| crystal | symmetry | case | theory | remark | result | experiment |
|---|---|---|---|---|---|---|
| tetragonal lithium indate | - | +1% uniaxial strain along [001] | PET-OMAD-S (machine-learned potential) | without LO-TO splitting | highest Γ-point phonon frequency 558 cm-1 | - |
| orthorhombic AgBiClP | Pmn2_1 | -0.75% uniaxial strain along [100] | PBE0 | - | calculated minimum direct energy gap 1.606 eV | - |
| rhombohedral Eu2Fe15Li2 | R-3m | - | PBE+U | - | magnetic moment 1.01 Bohr magnetons per atom | - |
| MoN | P-62m | - | PBE | - | average DOS within approximately ±0.2 eV of the Fermi level 0.865 states/eV per atom | - |
| orthorhombic Si2TiW | Pmm2 | +2% biaxial strain in the (001) plane | PET-MAD-S 1.6 (machine-learned potential) | - | cell volume per atom 14.7 Å^3/atom | - |
| orthorhombic Cd2S5SeTe2Zn6 | Cmm2 | +2% biaxial strain in the (001) plane, other dimensions held | HSE06@PBE | - | calculated minimum direct energy gap 1.609 eV | - |
| monoclinic C8NbTa5V2 | P2/m | +0.5% uniaxial strain along [100] | PET-MAD-S 1.6 (machine-learned potential) | - | cell volume per atom 10.7 Å^3/atom | - |
| cubic Lu3Ni4Sb4Y | P-43m | at 12 GPa | r²SCAN | - | cell volume per atom 18.5 Å^3/atom | - |
| monoclinic Ga3SbSeTe5 | Cm | - | PBE | - | cell volume per atom 31.3 Å^3/atom | - |
| GaTe (gallium monotelluride) | - | sheet, -2% biaxial strain in its plane | HSE06@PBE | - | calculated minimum direct energy gap 2.869 eV | - |
| hexagonal C2SiTi | P6_3mc | - | PET-MAD-S 1.6 (machine-learned potential) | - | lowest optical phonon frequency at Γ (imaginary shown as negative) 127.1 cm-1 | - |
| hexagonal S4VW | P-6m2 | - | LDA (VWN) | - | magnetic moment 0.00 Bohr magnetons per atom | - |
| trigonal Au2Li | P-3m1 | +2.4% biaxial strain in the (0001) plane | PBEsol | - | lowest optical phonon frequency at Γ (imaginary shown as negative) 39.47 cm-1 | - |
| HfSSe | - | sheet, +0.8% biaxial strain in its plane | r²SCAN | - | ionization energy 6.22 eV | - |
| monoclinic MgMnOS | Cm | - | PBE | - | highest spin magnetic moment among all atomic sites 4.374 Bohr magnetons | - |
| SrCo4Zn2 | I4/mcm | - | PBE | - | E_form 0.04 eV atom⁻¹ | - |
| tetragonal B4C4CaTi | P4/m | - | PET-OMat-S (machine-learned potential) | without LO-TO splitting | highest Γ-point phonon frequency 1370 cm-1 | - |
| B2NSb | Cmm2 | - | optB88-vdW | - | calculated energy gap 0.00 eV | - |
| rock-salt BaS | Fm-3m | - | PBE | without LO-TO splitting | highest Γ-point phonon frequency 136 cm-1 | highest zone-centre phonon = 150 cm⁻¹ (infrared reflection TO mode) |
| tetragonal ordered W0.5Mo0.5O3 | P4cc | +1% biaxial strain in the (001) plane, other dimensions held | PBEsol | doubtful: the result may have an error that comes from the set-up or the analysis | electron band mass 0.24 mₑ | - |
| monoclinic ordered Ta0.5Nb0.5N | C2/m | at 3 GPa | r²SCAN | - | a-axis length 10.33 Å; b-axis length 3.087 Å; unit-cell parameter c 5.442 Å; calculated density 11.69 g/cm³; mean nearest-neighbor separation 2.136 Å; shortest Ta–neighbor distance in the first coordination shell 2.063 Å | - |
| orthorhombic Cl2SeSr2 | Ibam | - | PBE | - | cell volume per atom 36.4 Å^3/atom | - |
| rhombohedral ordered AlTe0.5Se0.5 | R3m | on the lattice of Ga2TeSe | LDA | - | lowest optical phonon frequency at Γ (imaginary shown as negative) 57.05 cm-1 | - |
| Mg2Sb2O7 | C2/m | - | LAK | - | reciprocal of the direction-averaged inverse hole effective mass 4.162 mₑ | - |